According to DFT (PBEsol), monoclinic lanthanum orthoniobate (ε_biax = -1.5% in the (001) plane) has a cell volume per atom of 13.3 Å3/atom. In experiments on unstrained LaNbO4 (C2/c), the volume is 13.85 Å³/atom (diffraction).
At the DFT (r2SCAN) level, Ag₂Al₃ (P3̄m1, trigonal) (-4.5% [0001] uniaxial strain, lateral dimensions fixed) shows a mean nearest-neighbour distance of 2.511 Å, a minimum first-shell coordination distance d_min of Al of 2.475 Å and a maximum first-shell bond length around aluminum of 3.092 Å.
At the DFT (PBE) level, Pt₂Ge (Pnma, orthorhombic) shows a cell volume per atom of 16.0 Å3/atom.
According to PBE+D3, BaCuB2O5 (C2) (+4.5% biaxial strain in the (001) plane) has a net spin moment of 0.11 μB/atom.
According to DFT (PBEsol), Sr₂MnFeO₆ (P4/mmm, tetragonal) (ε_biax = -0.75% in the (001) plane) has a cell volume per atom of 10.8 Å3/atom.
At the DFT (PBEsol) level, Cd₄S₂SeTe (Cm, monoclinic) shows an electron effective mass m* of 0.07 m₀.
According to DFT (r2SCAN), PbZnSTe (P4/mmm) (at 1 GPa) has a cell parameter a of 4.040 Å, a c of 6.184 Å, a crystallographic density Dx of 7.112 g/cc, a mean nearest-neighbour distance of 2.857 Å, a minimum first-shell coordination distance d_min of Te of 2.857 Å and a maximum first-shell bond length around tellurium of 3.092 Å.
According to RPBE, Hf2Zr3O10 (R-3m) (+2% biaxial strain in the (0001) plane) has a hole effective mass mh* harmonically averaged over directions of 0.718 m₀.
According to SevenNet-0 (machine-learned potential), ZrTiGeSi₃ (C2, monoclinic) (ε_biax = +2% in the (001) plane) has a strain energy of 9.466 meV/atom and an average in-plane stress (tensile positive) of 4.531 GPa.
According to SCAN, PbSnSSe (R3m, rhombohedral) (remark: doubtful: it includes the strain energy of another functional's geometry) has a formation energy per atom of -0.49 eV/atom.
At the rev-vdW-DF2 level, SnGeO₄ (Pnc2, orthorhombic) shows an electron effective mass m* of 0.18 m₀.
According to DFT (PBE), MoPt2-type VPt2 (Immm) has a lowest Γ-point phonon frequency excluding acoustic modes (imaginary reported as negative) of 98.39 cm⁻¹.
At the DFT (PBE) level, TiMoSe₂S₂ (P6̄m2, hexagonal) (ε_biax = -3% in the (0001) plane) shows a density of electronic states g(E) within roughly 0.2 eV on either side of the Fermi level of 0.285 states/eV per atom.
At the PBE+U level, Ag₄VF₇ (Cm, monoclinic) shows a cell parameter a of 11.82 Å, a b of 6.892 Å, a c of 6.839 Å and an angle between the a and c axes of the conventional cell of 124.8 °.
At the PET-OMat-S (machine-learned potential) level, TiVO₄ (P4̄2₁m, tetragonal) shows a cell volume per atom of 10.5 Å3/atom.
According to HSEsol, wurtzite aluminium nitride (under an applied pressure of 3 GPa) has a theoretical smallest valence-to-conduction band gap at the same k-point of 5.472 eV. When AlN (P63mc) at ambient pressure is measured, the band gap is 6.28 eV.
At the DFT (PBE) level, NaLaW₂Se₈ (I4̄, tetragonal) shows a hole effective mass mh* harmonically averaged over directions of 0.978 m₀.
At the r²SCAN+rVV10 level, zinc-blende gallium bismide shows a cell volume per atom of 31.8 Å3/atom.
According to PET-OMat-S (machine-learned potential), TaNbTe8 (P422) has an arithmetic mean of the Voigt and Reuss shear moduli of 11.65 GPa, a Hill Young's modulus EH of 30.61 GPa, an elastic stiffness coefficient c11 of 39.19 GPa, an elastic stiffness coefficient c12 of 24.81 GPa, an elastic stiffness coefficient c13 of 9.74 GPa and an elastic stiffness coefficient c33 of 84.58 GPa.
According to PBE+D3, Cd5MgS6 (Cm) has a theoretical band gap of 1.42 eV.
According to r²SCAN+rVV10, MoW₃S₈ (Imm2, orthorhombic) (ε_biax = -1% in the (010) plane) (remark: doubtful) has an electron effective mass m* of 0.56 m₀.
At the DFT (r2SCAN) level, Ba3HfZr2O9 (P4/mmm) (remark: doubtful) shows a hole effective mass mh* harmonically averaged over directions of 1.799 m₀.
At the r²SCAN+D3(BJ) level, InGaAlAs₃ (P3m1, trigonal) shows a cell volume per atom of 24.3 Å3/atom.
According to rev-vdW-DF2, SnReS2Se2 (P3m1) has a cell volume per atom of 21.5 Å3/atom.